Compound & Space group & Case & Method & Result & measured \\
\hline
SnSSe & No. 12 & - & HSEsol & calculated smallest direct gap 1.657 eV & - \\
ordered AlSe$_{0.75}$S$_{0.25}$ & No. 156 & keeping the Ga$_4$Se$_3$S lattice & PBE+D3(BJ) & calculated band gap 0.96 eV & - \\
ordered Al$_{0.75}$Sc$_{0.25}$N & No. 215 & - & PBE & calculated smallest direct gap 3.670 eV & - \\
CdMg3S4 & P3m1 & - & PET-MAD-S 1.6 (machine-learned potential) & energy of formation -1.46 eV per atom & - \\
Ni$_2$Pd$_2$GeSi$_3$ & No. 6 & +0.75% equibiaxial strain in (001) & PBEsol & lattice constant a 5.449 Å; lattice constant b 3.432 Å; lattice constant c 5.837 Å; density 7.410 g/cm³; mean distance to the nearest neighbour 2.349 Å; shortest distance from Ge to its first shell of neighbours 2.333 Å & - \\
ordered Mg$_{0.5}$Zn$_{0.5}$O & No. 156 & - & HSE06 & calculated smallest direct gap 3.008 eV & Mg0.5Zn0.5O (alloy, P63mc): band gap = 4.5 eV (film) \\
Mo3Ga & Pm-3n & on the lattice of Mn3Ga & WC & density of states within about 0.2 eV of the Fermi level 0.243 states/eV per atom & - \\
D022 Al$_3$Ta & - & - & TPSS & volume 15.7 Å³ per atom & volume = 15.75 Å³/atom (293 K, diffraction) \\